Computed values

r²SCAN predicts that NiRu2Al3 (Cmmm) has an energy of formation of -0.8 eV/atom. r2SCAN+rVV10 gives ZrMo2O8 (P-3m1) a depth of the self-trapped hole's level of 1.84 eV, a hole self-trapping energy of 0.78 eV and a depth of the level of a hole self-trapped on O of 1.84 eV. r²SCAN gives the (10-11) surface of Hf3OsCu2 (P-3m1) a work function of 3.5 eV. HSE06 predicts that K<sub>2</sub>SiN<sub>2</sub> (#72) has a computed band gap of 3.2 eV. r²SCAN predicts that monoclinic Li2ZrO3 (C2/c) (no spin) has a density of 4.19 g/cm³ and a cohesive energy of 5.85 eV/atom. When Li2ZrO3 (C2/c) is measured, the density is 4150 kg/m³ (298 K, theoretical density). band alignment in G0W0 (on r2SCAN's bands) predicts that a (100)-oriented CaCrO<sub>4</sub> surface (#141) has an ionisation energy by G0W0 of 8.99 eV and an electron affinity by G0W0 at the most stable face of 4.26 eV. r²SCAN predicts that a (130)-oriented ZnInGeAs<sub>3</sub> surface (#20) has an ionization energy of 5.1 eV. r2SCAN+rVV10 predicts that SbTeSe<sub>4</sub> (#2) has a volume of 28 Å³/atom. r2SCAN with the RPA's correction gives a neutral missing nitrogen atom (VN) in Sc<sub>4</sub>TiN<sub>5</sub> (#12) an energy of a vacancy of N with the RPA's correction of 3.95 eV. r²SCAN gives the (101) surface of Fe8AuSe15 (P1) a surface energy of 0.3 J/m2. HSE06+D3 gives TmSb<sub>15</sub>Br<sub>48</sub> (#8) an energy of formation of -0.7 eV/atom. the study of doping limits (r2SCAN, against HSE06's band edges) predicts that Cu<sub>2</sub>Al<sub>2</sub>Te<sub>3</sub>Se (#5) has a n-type doping limit below the conduction-band bottom of 1.11 eV, a p-type doping limit above the valence-band top of -0.22 eV and a higher doping limit of 1.11 eV. r2SCAN+U gives a (110)-oriented Bi<sub>2</sub>NiO<sub>6</sub> surface (#136) (remark: with the H2O split) an adsorption energy of H2O on a metal or metalloid ion of -1.81 eV. r2SCAN+rVV10 gives chalcopyrite CuInS<sub>2</sub> (#122) an energy of formation of -0.6 eV/atom. When it is measured, the formation enthalpy is -222 kJ/mol (give or take 0.034, from 902 to 1,110 K, by Knudsen-cell mass spectrometry). r²SCAN gives a (310)-oriented Ba<sub>4</sub>As<sub>3</sub> surface (#220) a surface energy of 0.5 J/m2. r²SCAN gives a (110)-oriented Ba<sub>2</sub>ZnSi<sub>2</sub>O<sub>7</sub> surface (#15) an ionization energy of 5.9 eV.